Computed values

Formula; Space group; Case; lab value; Method; Remark; Result
tetragonal La2PtO4; I4/mmm, tetragonal; -; -; DFT (r2SCAN); -; electronic DOS in a window of about ±0.2 eV centered on the Fermi energy 0.162 states/eV per atom
monoclinic Hf2WAl2Ga; C2/m, monoclinic; +2.25% shear strain between [001] and [010]; -; DFT-PBEsol; -; "electronic DOS in a window of about ±0.2 eV centered on the Fermi energy 0.623 states/eV per atom; energy relative to the unstrained structure 2.312 meV/atom; shearing stress (τ) 1.914 GPa"
rhombohedral Sr2AuGa; R3m, rhombohedral; -; -; DFT (r2SCAN); -; "electronic DOS in a window of about ±0.2 eV centered on the Fermi energy 0.707 states/eV per atom; average band velocity magnitude at E_F 3.834 10⁵ m/s"
hexagonal InCuAl2O4; P-6m2, hexagonal; -; -; DFT-PBEsol; without LO-TO splitting; highest Γ-point phonon frequency 783 1/cm
orthorhombic Ga2SbP; Pmc21, orthorhombic; -; -; DFT (r2SCAN); -; "transverse wave speed c_T in a polycrystalline solid 2.947 km/s; Θ_D (elastic) 336.0 K"
trigonal GeSb4Se7; P-3m1, trigonal; at 2 GPa; -; rev-vdW-DF2; -; average volume per atom 25.2 Å³/atom
monoclinic elemental sulfur; C2/c, monoclinic; at 3 GPa; -; LC-ωPBE; -; calculated lowest direct band-gap energy E_dir 7.694 eV
OCl2; I41/amd; -; -; rev-vdW-DF2; -; average volume per atom 20.6 Å³/atom
tetragonal Sr2Pt3LiSn4; P-4m2, tetragonal; on the lattice of Sr2Pt3CuSn4; -; DFT-PBEsol; -; calculated energy gap 0.00 eV
CoPdAs; F-43m; -; -; WC; -; "electronic DOS in a window of about ±0.2 eV centered on the Fermi energy 0.838 states/eV per atom; average band velocity magnitude at E_F 3.048 10⁵ m/s"
trigonal Cu7Pd2; P-31m, trigonal; -; -; PET-OMat-S (machine-learned potential); -; lowest q = 0 optical phonon frequency ν_opt (minus sign if imaginary) 88.36 1/cm
tetragonal triuranium silicide; -; +0.8% biaxial strain in the (100) plane; -; hybrid DFT (HSE06); -; "energy relative to the unstrained structure 2.596 meV/atom; average in-plane stress (tensile positive) 2.736 GPa"
GeSSe; -; sheet; -; DFT (r2SCAN); -; "average distance from each atom to its closest neighbor 2.470 Å; thickness t measured between outermost atomic centres 2.866 Å; lattice parameter a 3.513 Å; mean distance between the germanium site and the 6 closest atoms 2.484 Å"
tetragonal Cd4SnO5; I4, tetragonal; -; -; MACE-MPA-0 (machine-learned potential); without LO-TO splitting; highest Γ-point phonon frequency 391 1/cm
Mg4La4Li3CdIn4; P-43m; -; -; PET-OMat-S (machine-learned potential); -; lowest q = 0 optical phonon frequency ν_opt (minus sign if imaginary) 38.18 1/cm
tetragonal MnNiSi4; P4/mmm, tetragonal; -; -; DFT-PBEsol; -; average volume per atom 12.7 Å³/atom
Na2MgZrSeS3; Pm; -; -; DFT-PBEsol; doubtful; "relative permittivity ε_r (electronic contribution, averaged over directions) 7.081; mean long-wavelength refractive index 2.661"
Mg4CdHgBe2Se8; Pm; -; -; DFT (r2SCAN); -; heat of formation -1.01 eV per atom
hexagonal Sc2SnN; P63/mmc, hexagonal; -; -; hybrid DFT (HSE06); doubtful: it includes the strain energy of another functional's geometry; heat of formation -1.38 eV per atom
LiGeNO; Pmmn; -; -; MACE-MPA-0 (machine-learned potential); without LO-TO splitting; highest Γ-point phonon frequency 602 1/cm
monoclinic CdSnSTe; P21/m, monoclinic; -; -; WC; -; average volume per atom 25.4 Å³/atom
tetragonal Mn2AlSi; I4/mmm, tetragonal; spins alternating (001) planes; -; DFT-PBEsol; -; "lattice parameter a 3.771 Å; lattice parameter c 6.698 Å; density ρ 5.751 g/cc; average distance from each atom to its closest neighbor 2.516 Å"
hexagonal Lu3NiGa2Zn3; P-62m, hexagonal; -; -; DFT-PBEsol; -; average volume per atom 17.6 Å³/atom
orthorhombic lithium metagermanate; Cmc21, orthorhombic; on the lattice of Li2SiO3; unstrained Li2GeO3 (Cmc21): optical gap = 6.0 eV; hybrid DFT (HSE06); -; calculated lowest direct band-gap energy E_dir 5.856 eV
orthorhombic In4NP2As; Pmm2, orthorhombic; Pmm2 order with 29% unlike pairs; -; hybrid DFT (HSE06); -; calculated energy gap 0.24 eV
β-Nb2C; P-31m; at 6 GPa; -; OFR2; -; electronic DOS in a window of about ±0.2 eV centered on the Fermi energy 0.425 states/eV per atom
triclinic TlInSn2Bi2; P1, triclinic; -; -; PET-OMat-S (machine-learned potential); -; "Voigt–Reuss–Hill shear modulus 8.32 GPa; E_VRH 23.25 GPa; highest Γ-point phonon frequency of the simulation cell 91.56 1/cm; ΔE vs. Pm order 0.514 meV/atom; Voigt-Reuss-Hill Poisson ratio ν_VRH 0.397; aggregate compressional wave velocity V_P 2.340 km/s"
tetragonal Zr2O; P42/mnm, tetragonal; -; -; hybrid DFT (HSE06); -; average volume per atom 15.8 Å³/atom
rhombohedral tantalum disulphide; R-3m, rhombohedral; -; TaS2 (hexagonal): formation enthalpy = -354 kJ/mol (298 K); rVV10; -; heat of formation -1.14 eV per atom
rhombohedral LaCdPS; R-3m, rhombohedral; -; -; SevenNet-l3i5 (machine-learned potential); -; average volume per atom 25.0 Å³/atom
cubic Cs2NaCoC6N6; Fm-3m, cubic; +3.6% biaxial strain in the (001) plane; -; hybrid DFT (HSE06); -; average volume per atom 21.8 Å³/atom
TaSbRh6; P4/mmm; -2.4% uniaxial strain along [110]; -; rMS-RPBEl; -; electronic DOS in a window of about ±0.2 eV centered on the Fermi energy 0.546 states/eV per atom